Computed values

Crystal	Space group	Method	Result	experiment
Hf2CrPt	P4/mmm	PBEsol	second-order elastic constant C12 132.1 GPa; second-order elastic constant C13 129.5 GPa; second-order elastic constant C33 286.1 GPa; second-order elastic constant C44 61.99 GPa; maximum site-projected spin moment 0.562 μ_B; Hill-averaged Poisson ratio 0.332	-
carbon tetrafluoride (CF4)	Cmc21	PBEsol+D3	atomic volume 11.9 Å3/atom	CF4 (C2/c): volume 13.32 Å³/atom (diffraction)